Computed values

tetragonal La$_{2}$GaAlO$_{6}$ [I4/m], zirconium on the lanthanum site, substitution level 1/8 / PBEsol / unit-cell parameter a: 5.347 Å / c: 7.744 Å / ⟨d⟩ from the doped site to its 12 NNs: 2.636 Å / ΔV$_{atom}$/V$_{atom}$: -1.261 %
baddeleyite (ZrO$_{2}$) / PBE / unit-cell parameter a: 5.176 Å / cell length b: 5.228 Å / c: 5.364 Å / mass density: 5.721 g/cm³ / mean nearest-neighbour (NN) spacing: 2.088 Å / lattice angle β of the conventional cell: 99.68 °; vs experiment: a = 5.147, b = 5.205, c = 5.319 Å (powder XRD, on the paper's own axes), density 5.65 g/cm³ (monoclinic)
orthorhombic WMoSe$_{4}$ [Pmma] / r²SCAN+D3(BJ) / unit-cell parameter a: 13.04 Å / cell length b: 3.301 Å / c: 5.719 Å / mass density: 8.037 g/cm³ / mean nearest-neighbour (NN) spacing: 2.526 Å / mean layer spacing: 6.519 Å
orthorhombic ZrPtSi$_{2}$ [Pmma] / LDA / unit-cell parameter a: 7.335 Å / cell length b: 3.636 Å / c: 4.762 Å / mass density: 8.955 g/cm³ / mean nearest-neighbour (NN) spacing: 2.552 Å / average distance d$_{avg}$ from Si to the 8 nearest atoms: 2.639 Å
rhombohedral TiSn$_{3}$S$_{8}$ [R$\bar{3}$m], iodine on the sulfur site (next to 3 Sn), 12.5% I doping / PBEsol / unit-cell parameter a: 7.540 Å / c: 17.39 Å / ⟨d⟩ from the doped site to its 3 NNs: 3.017 Å / ΔV$_{atom}$/V$_{atom}$: 7.309 %
rhombohedral InGaAsSb [R3m], beryllium on the gallium site, substitution level 1/7 / LDA / unit-cell parameter a: 4.193 Å / c: 21.23 Å / ⟨d⟩ from the doped site to its 4 NNs: 2.377 Å / ΔV$_{atom}$/V$_{atom}$: -2.742 %
rhombohedral CoNi$_{3}$Si$_{4}$ [R3], manganese on the cobalt site, substitution level 1/4 / PBE / unit-cell parameter a: 6.355 Å / c: 7.756 Å / ⟨d⟩ from the doped site to its 7 NNs: 2.385 Å / ΔV$_{atom}$/V$_{atom}$: 0.181 %
bct Sn [I4/mmm] / PBEsol / unit-cell parameter a: 3.993 Å / c: 3.309 Å / mass density: 7.473 g/cm³ / mean nearest-neighbour (NN) spacing: 3.272 Å / shortest nearest-neighbor distance: 3.272 Å; vs experiment: a = 3.182, c = 5.831 Å (diffraction); Sn (white tin (β, body-centred tetragonal), I41/amd): density 7.3 g/cm³
orthorhombic Ti$_{3}$Sn [Cmcm] / PBE / unit-cell parameter a: 5.774 Å / cell length b: 10.51 Å / c: 4.749 Å / mass density: 6.048 g/cm³ / mean nearest-neighbour (NN) spacing: 2.836 Å / shortest nearest-neighbor distance: 2.787 Å; vs experiment: a = 5.87, b = 10.37, c = 4.76 Å (93 K, powder X-ray diffraction, on the paper's own axes); Ti3Sn (P63/mmc): density 6 g/cm³
orthorhombic Ta$_{2}$NbC$_{3}$ [Immm] / PBE / unit-cell parameter a: 3.168 Å / cell length b: 4.480 Å / c: 9.506 Å / mass density: 12.08 g/cm³ / mean nearest-neighbour (NN) spacing: 2.234 Å / shortest nearest-neighbor distance: 2.231 Å
orthorhombic WTa$_{2}$ [Fmmm] / PBEsol / unit-cell parameter a: 3.216 Å / cell length b: 4.615 Å / c: 13.63 Å / mass density: 17.91 g/cm³ / mean nearest-neighbour (NN) spacing: 2.751 Å / shortest nearest-neighbor distance: 2.751 Å
H-phase Ti$_{2}$AlN / PBE / unit-cell parameter a: 2.994 Å / c: 13.63 Å; vs experiment: a = 2.989, c = 13.615 Å (powder, XRD)